First-principles data

PET-OMat-S (machine-learned potential) run on BaPbTi2S6 (space group P4/mmm) finished: heat of formation = -1.2 eV atom⁻¹
GGA-PBEsol run on NiSi (nickel monosilicide) (space group Pmmn, orthorhombic), +1.5% uniaxial strain along [010], other dimensions held finished: DOS within ~0.2 eV of EF = 0.280 states/eV per atom, average band velocity magnitude at EF = 5.837 10⁵ m/s
LDA run on Cu3Zn2Al5 (space group Cm), +1.2% uniaxial strain along [001] finished: DOS within ~0.2 eV of EF = 0.264 states/eV per atom, strain-induced change in total energy = 0.649 meV atom⁻¹, uniaxial stress (tension positive) = 1.060 GPa
GGA-PBE run on MoAs (molybdenum monoarsenide) (space group I41md, tetragonal), on the lattice of NbAs finished: theoretical bandgap = 0.0 eV
rev-vdW-DF2 run on GeBi3SbS7 (space group P3m1, trigonal), -2% biaxial strain in the (0001) plane finished: volume = 24 Å³ per atom
MACE-MPA-0 (machine-learned potential) run on intermetallic Fe3Co2Mn7 (space group P-4m2, tetragonal) (remark: without LO-TO splitting) finished: highest phonon wavenumber at q = 0 (without LO–TO splitting) = 203 1/cm
LDA run on fcc nickel finished: volume = 10 Å³ per atom [lab value: volume = 10.94 Å³/atom (diffraction)]
GGA-PBEsol run on ordered ZrSi0.5Ge0.5 (space group Pmmm, orthorhombic) finished: N(EF) = 0.406 states/eV per atom
TPSS run on tin tungsten oxide SnWO5 (space group Cc, monoclinic), -3% uniaxial strain along [010], other dimensions held (remark: doubtful) finished: electron effective mass = 1.33 m_0
GGA-PBE run on alpha-zinc phosphide (space group P42/nmc, tetragonal), +1.6% biaxial strain in the (001) plane finished: strain-induced change in total energy = 2.920 meV atom⁻¹, mean in-plane stress σ∥ (positive = tensile) = 1.655 GPa
GGA-PBE run on AuAgZn6 (space group R-3m), at 2.5 GPa finished: relative volume variation = -2.636 %
r²SCAN run on ordered Sn0.5Ge0.5 (space group Pmna, orthorhombic), +1% biaxial strain in the (001) plane finished: volume = 29 Å³ per atom
GGA-PBEsol run on intermetallic MnPtPdNi (space group Pmmm, orthorhombic) finished: volume = 13 Å³ per atom
HSE06@PBE run on zinc indium aluminum oxide Zn2InAlO5 (space group P63/mmc, hexagonal), -1% biaxial strain in the (0001) plane finished: theoretical minimum direct energy gap = 3.460 eV
GGA-PBEsol run on Pb2NiWO6 (lead nickel tungstate) (space group Fm-3m, cubic) (remark: doubtful) finished: electron effective mass = 0.69 m_0
WC run on lanthanum bismuth iron oxide LaBiFe2O6 (space group R32, rhombohedral), no spin (remark: doubtful: it includes the strain energy of another functional's geometry) finished: energy relative to the ferromagnetically initialized state = 424.5 meV per Fe atom